Compound; Symmetry; System; Functional; Remark; Result; experiment
C14H22CuN4; P-1, #2; under an applied pressure of 0.5 GPa; r²SCAN+D3(BJ); -; "lattice constant b 8.758 Å; lattice constant c 10.51 Å; density 1.610 g/cm³; mean distance to the nearest neighbour 1.136 Å; shortest distance from C to its first shell of neighbours 1.080 Å; longest distance from C to its first shell of neighbours 1.508 Å"; C14H22CuN4 (P-1): a = 7.916, b = 8.889, c = 10.77 Å (single crystal, 173 K, single-crystal diffraction, on the paper's own axes)
C2H6Hg; P2_1/c, #14; under an applied pressure of 0.5 GPa; r²SCAN+D3(BJ); doubtful; "lattice constant b 7.587 Å; lattice constant c 7.135 Å"; -
C14H12N2S4; P-1, #2; -; rVV10; -; "lattice constant b 8.942 Å; lattice constant c 9.207 Å; density 1.590 g/cm³; mean distance to the nearest neighbour 1.207 Å; shortest distance from C to its first shell of neighbours 1.086 Å; longest distance from C to its first shell of neighbours 1.481 Å"; -
C52H32N6; P-1, #2; under an applied pressure of 1 GPa; rVV10; -; "lattice constant b 8.455 Å; density 1.437 g/cm³; mean distance to the nearest neighbour 1.170 Å; shortest distance from N to its first shell of neighbours 1.333 Å; longest distance from N to its first shell of neighbours 1.428 Å"; C52H32N6 (P-1): a = 8.654, b = 8.868, c = 14.316 Å (single crystal, 295 K, single-crystal X-ray diffraction, on the paper's own axes)
C4H3N3; Pc; -; r²SCAN+D3(BJ); doubtful; lattice constant b 3.651 Å; a = 5.723, b = 3.696, c = 10.244 Å (158 K, on the paper's own axes)
AuCu4Rh; Pmmm, #47; -; GGA-PBEsol; doubtful; lattice constant b 3.450 Å; -
carbon dioxide (CO2); Pnma, #62; -; HSE06+D3; -; "lattice constant b 5.291 Å; lattice constant c 3.787 Å; density 1.591 g/cm³; mean distance to the nearest neighbour 1.162 Å"; CO2 (dry ice, Pa-3): density = 1560 kg/m³
AuCsO8S2; P-1, #2; -; HSE; doubtful: two programs disagree under PBEsol; lattice constant b 5.348 Å; -
HgTeSe2; C2/m; -; rev-vdW-DF2; -; "lattice constant b 4.019 Å; lattice constant c 7.466 Å; density 7.334 g/cm³; β of the conventional cell 108.5 °"; -
C6H8N2O2; P2_1/c, #14; -; r²SCAN+D3(BJ); -; "lattice constant b 8.889 Å; lattice constant c 8.803 Å; density 1.533 g/cm³; mean distance to the nearest neighbour 1.163 Å; β of the conventional cell 101.8 °; longest distance from N to its first shell of neighbours 1.371 Å"; a = 3.997, b = 8.918, c = 8.925 Å (single crystal, 173 K, single-crystal X-ray diffraction, on the paper's own axes)
C5H7N11O6; P-1, #2; -; rVV10; -; "lattice constant b 7.182 Å; lattice constant c 11.93 Å; density 1.854 g/cm³; mean distance to the nearest neighbour 1.187 Å; shortest distance from H to its first shell of neighbours 1.022 Å; longest distance from H to its first shell of neighbours 1.082 Å"; a = 6.843, b = 7.191, c = 12.012 Å (single crystal, 150 K, single-crystal X-ray diffraction, on the paper's own axes)
C26H8Br2F14N2O4; P-1, #2; -; HSE06+D3; doubtful: two programs disagree under rVV10; "lattice constant b 11.10 Å; lattice constant c 11.52 Å"; -